Benchmark for YTaO4 (P2/c)

Volume. Calculations give 12.14 Å³/atom with r2SCAN+rVV10 and 11.65 Å³/atom with DFT (LDA). In the lab it is 12.22 Å³/atom (diffraction), 12.25 Å³/atom (diffraction) and 12.21 Å³/atom (diffraction).

Band gap. Calculations give 4.58 eV with r2SCAN+rVV10, 5.71 eV with hybrid DFT (HSE06), 4.01 eV with DFT-PBEsol, 4.01 eV with DFT (LDA), 6.74 eV with PBE0@PBE and 4.04 eV with DFT-PBE. Measurements give 5.1 eV (optical gap, at an unstated temperature, from absorption and luminescence, on a powder).

Highest zone-center phonon (calculated without LO-TO splitting). Calculations give 815.3 cm⁻¹ with DFT (LDA). Experiment gives 818 cm⁻¹ (M' (modified monoclinic), powder, Raman-active modes only, Raman spectroscopy).